Task: estimate the GW (G0W0 from HSE06) result for Ba2AlNbO6 [Fm-3m] (on the lattice of Ba2AlBiO6).
Answer: calculated smallest direct gap 5.055 eV

Task: estimate the HSE06 hybrid DFT result for wurtzite BP [P63mc] (-3.6% uniaxial strain along [0001]).
Answer: calculated smallest direct gap 3.440 eV
In the lab, BP (F-43m) shows a smallest direct gap of 4.25 eV (film, photo- and electroreflectance).

Q: What does r2SCAN meta-GGA give for SrGaAlS4 [P4/nbm] (on the lattice of SrGaAlSe4)?
A: The calculated smallest direct gap is 3.046 eV.

Task: estimate the HSE06 hybrid DFT result for the cesium lithium thallium chloride Cs<sub>2</sub>LiTlCl<sub>6</sub> [Fm-3m] (under biaxial strain of +0.5% in the (001) plane).
Answer: calculated smallest direct gap 2.835 eV

Task: estimate the DSH result for Al<sub>3</sub>Ga<sub>2</sub>As<sub>3</sub>Sb<sub>2</sub> [Imm2] (+3% equibiaxial strain in (001), other strain components zero).
Answer: calculated smallest direct gap 1.286 eV

Task: estimate the HSE06 hybrid DFT result for the calcium scandium oxide CaSc<sub>2</sub>O<sub>4</sub> [Cmcm].
Answer: calculated smallest direct gap 4.689 eV

Q: What does HISS give for Hg<sub>3</sub>S<sub>2</sub>Se [P6<sub>3</sub>mc]?
A: The calculated smallest direct gap is 0.451 eV.

Q: What does r²SCANh give for Li2PbSe2 [P-3m1]?
A: The calculated smallest direct gap is 2.399 eV.

Q: What does r²SCANh give for the francium thallium niobium sulfide FrTl<sub>2</sub>NbS<sub>4</sub> [I-42m] (-1.6% uniaxial deformation along [110])?
A: The calculated smallest direct gap is 3.392 eV.

Task: estimate the HSE06+D3 result for the strontium cadmium iodide Sr<sub>2</sub>CdI<sub>6</sub> [P-31m] (at a pressure of 1.5 GPa).
Answer: calculated smallest direct gap 3.226 eV

Q: What does AM05 give for CdB<sub>2</sub>ZrS<sub>3</sub>O<sub>3</sub> [P1]?
A: The calculated smallest direct gap is 2.460 eV.

Q: What does revM11 give for K3AuO2 [Ibam]?
A: The calculated smallest direct gap is 8.327 eV.

Q: What does HSE06 hybrid DFT give for GaAl4As2Sb3 [I-4m2]?
A: The calculated smallest direct gap is 1.619 eV.

Q: What does r2SCAN meta-GGA give for Al<sub>4</sub>NPAs<sub>2</sub> [P-42m] (under biaxial strain of -1% in the (001) plane)?
A: The calculated smallest direct gap is 0.278 eV.

Task: estimate the DFT (PBEsol) result for In<sub>3</sub>PS<sub>3</sub> [Cm].
Answer: calculated smallest direct gap 0.592 eV

Q: What does mTASK give for KBiTe2 [R3m]?
A: The calculated smallest direct gap is 2.413 eV.